Calculated properties

Compound	Space group	Case	Method	Remark	Result	observed
trigonal Mg3SeS2	P-3m1	temperature: 600, bands: hse06, carriers: holes, doping: 19	r2SCAN's bands fitted to HSE06's (with spin-orbit coupling)	-	input bandgap (HSE06+SOC) 2.80 eV	-
NiSO4	Cmcm	-	r2SCAN+U	-	Λ50 (r2SCAN+U phonon BTE, 300 K) 26.9 nm; Γ_4ph/Γ_total of heat-carrying phonons at room temperature (r2SCAN+U, BTE) 7.4 %	-
tetragonal Zr8N5 (100) surface	P-4m2	-	r2SCAN meta-GGA	-	E_surf 1.66 J/m2	-
monoclinic Au2Pd5	C2/c	-	r2SCAN meta-GGA	-	maximum on-site magnetic moment 0.28 Bohr magnetons; magnetization 0.14 T; abs((N_↑ − N_↓)/(N_↑ + N_↓)) at EF 68 %; lowest energy among non-FM spin configurations, referenced to FM 7 meV per magnetic atom	-
monoclinic Sc3SbSe2	C2/c	-	r2SCAN+rVV10	-	K0 82 GPa	-
NaSr3RuO6	R-3c	-	r2SCAN meta-GGA	-	maximum on-site magnetic moment 1.58 Bohr magnetons; magnetization 0.00 T; lowest energy among non-FM spin configurations, referenced to FM -21 meV per magnetic atom	-
monoclinic Mg2Nd5	C2/c	-	r2SCAN meta-GGA	-	mean atomic volume 32.0 Å³ per atom	-
tetragonal bismuth oxyselenide (101) surface	I4/mmm	-	r2SCAN+rVV10	-	E_surf 0.66 J/m2	-
monoclinic magnesium sesquicarbide (010) surface	C2/m	-	r2SCAN meta-GGA	-	E_surf 0.77 J/m2	-
orthorhombic MoTiN2	Pmmn	-	Boltzmann equation in r2SCAN	-	relative coherence contribution to the lattice thermal conductivity at room temperature (BTE, r2SCAN) 0.00 %; ⟨Γ/ω⟩ (phonon BTE, r2SCAN, 300 K) 0.30 %	-
rhombohedral AlGeP	R3m	-	HSE06 hybrid DFT	-	calculated minimum direct band gap 1.76 eV	-
CaLa2Sb2	I4/mmm	-	r2SCAN+rVV10, from the optical spectrum	-	Drude plasma frequency 2.11 eV	-
tetragonal PaDyO4	P4/mmm	-	HSE06 hybrid DFT	4f levels left out	calculated band gap 4.08 eV	-
monoclinic CoFeSi	C2/m	-	r2SCAN meta-GGA	-	K0 222 GPa	-
monoclinic FeVSi2	P21	-	r2SCAN meta-GGA	-	shear modulus 92 GPa; tensile modulus 233 GPa	-
monoclinic MnZnAg2O4 (12-1) surface	P2/c	-	r2SCAN+U	-	E_surf 0.88 J/m2	-
tetragonal In2Sc6O	P4/mmm	-	r2SCAN meta-GGA	-	volumetric mass density 4.76 g/cm3; decomposition energy (negative if stable) 6 meV per atom; E_coh 4.59 eV atom⁻¹; DOS at EF 0.55 per eV per atom	-
BiTiNbO6	Pna21	(210) surface	r2SCAN meta-GGA	-	E_surf 0.75 J/m2	-
ramsdellite TiO2	Pnma	-	r2SCAN+rVV10	-	net magnetic moment μ 0.00 μB per atom	-
orthorhombic PtRb2As2	Cmcm	-	r2SCAN+rVV10	-	mean atomic volume 29.9 Å³ per atom	-
hexagonal CuSb	P63/mmc	-	r2SCAN meta-GGA	-	heat of formation 0.04 eV atom⁻¹	-
X1-lutetium oxyorthosilicate	-	-	HSE06 hybrid DFT	-	calculated minimum direct band gap 6.66 eV; calculated electronic band gap Eg with SOC included 6.34 eV	Lu2SiO5 (C2/c): optical gap = 6.6 eV (8 K)
Cs3IO5	Cmcm	(221) surface	r2SCAN meta-GGA	-	E_surf 0.29 J/m2	-
monoclinic Dy2C3N6	C2/m	-	rev-vdW-DF2	-	volumetric mass density 5.31 g/cm3; decomposition energy (negative if stable) -175 meV per atom	-
Sc3Co2Si3	Cmcm	(010) surface	r2SCAN meta-GGA	-	work function 3.31 eV	-
rhombohedral silver tin diselenide	R-3m	-	G0W0 from r2SCAN	-	excited-electron lifetime at 2 eV from one-shot GW 19.5 fs; electron inelastic mean free path λ at 2 eV in the G0W0 approximation 13.4 nm; electron inelastic mean free path λ at 5 eV in the G0W0 approximation 1.9 nm; G0W0 quasiparticle lifetime of holes 2 eV below the Fermi level 6.6 fs; inelastic mean free path (IMFP) of 2 eV holes from G₀W₀ 4.4 nm	-
chalcopyrite copper aluminum disulfide (110) surface	-	-	r2SCAN meta-GGA	-	E_surf 0.64 J/m2	-
monoclinic SnBa3N	P21/c	temperature: 300	HSE06 hybrid DFT	-	4ph share of the total scattering rate of heat-carrying phonons at room temperature (HSE06 phonon BTE) 7.9 %; Λ at κ_cum/κL = 0.5 (HSE06 phonon BTE, 300 K) 8.9 nm	-
monoclinic InMg2AgSe4	Cm	-	r2SCAN meta-GGA	-	κL along a at room temperature (BTE, r2SCAN) 0.95 W m⁻¹ K⁻¹; b-axis κl at room temperature obtained by solving the BTE with the r²SCAN functional 1.69 W m⁻¹ K⁻¹; phonon thermal conductivity along the c axis at room temperature from r2SCAN Boltzmann transport calculations 1.18 W m⁻¹ K⁻¹; phonon mean free path at 50% cumulative lattice thermal conductivity at room temperature (BTE, r2SCAN) 8.0 nm; average lattice thermal conductivity κL at room temperature without isotope scattering (Boltzmann transport equation, r2SCAN) 1.29 W m⁻¹ K⁻¹; r2SCAN BTE 4ph share of heat-carrying phonon scattering at room temperature 31.8 %	-
AgCuVO4	Pnma	(100) surface	r2SCAN meta-GGA	-	E_surf 0.61 J/m2	-
Mg3HgTe4	P-43m	-	r2SCAN with independent particles and G0W0's gap, at 589 nm	-	refractive-index anisotropy Δn at 589 nm (when below the direct energy gap) 0.000; refractive index at 589 nm (for photon energies below the direct gap) 2.60	-
orthorhombic AlTi3O	Cmcm	-	r2SCAN meta-GGA	the magnetic order is undecided	net magnetic moment μ 0.00 μB per atom	-